compound; symmetry; system; functional; remark; calculated smallest direct gap [eV]; measured
Ga4TeSe2S; P3m1; -; GW (G0W0@PBEsol); -; 1.230; -
tin(IV) sulfide; Ibam; -; GW (G0W0@PBE); -; 3.297; SnS2 (CdI2 type, P-3m1): smallest direct gap 2.88 eV (single crystal, forbidden direct transitions, optical absorption)
W₂S₃Se; P3m1; -1.2% (0001) biaxial strain; MS2; -; 1.647; -
In₂Ga₂SSe₃; P3m1; ε_[11̄00] = +1.5%, uniaxial; HSE06@PBE; -; 0.886; -
Cs₂CdPbI₆; Fm3̄m; -; DFT-LDA; -; 1.511; -
antiperovskite Na₃OI; -; +2.4% (001) biaxial strain; HSE06@PBE; -; 3.336; -
SnBi2Te4; -; sheet; DFT (PBEsol); -; 1.009; -
TiSnO₄; Pnc2; -; HSE03; -; 4.199; -
MgZn₂O₃; Cm; under biaxial strain of +2.4% in the (100) plane, other dimensions fixed; DFT (PBEsol); -; 1.371; MgZn2O3 (alloy, P63mc): band gap 3.99 eV (film, optical transmission)
diamond cubic silicon; Fd3̄m; -; DFT-LDA; -; 2.510; smallest direct gap 3.4 eV (diamond, approximate)
spinel Y₂CdS₄; Fd3̄m; -0.5% (001) biaxial strain; HSE06@PBE; -; 2.129; -
Be₂LaN₂Cl; P6̄m2; -; HSE06@PBE; -; 3.249; -
YSc₂GaN₄; P2/m; -; GW (G0W0@PBE); -; 1.178; -
SnGeSi₂O₈; Pmmm; +0.75% shear, axes [100] and [001]; PBE0@PBE; -; 4.403; -
orthorhombic La₂TiO₅; -; ε_[100] = -1%, uniaxial; AM05; -; 3.479; -
GeBiSbTe₄; -; two-dimensional crystal, in-plane strain: +2.4%, biaxial; RPBE; doubtful: the gap is so narrow that the bands may be crossed or inverted; 0.376; -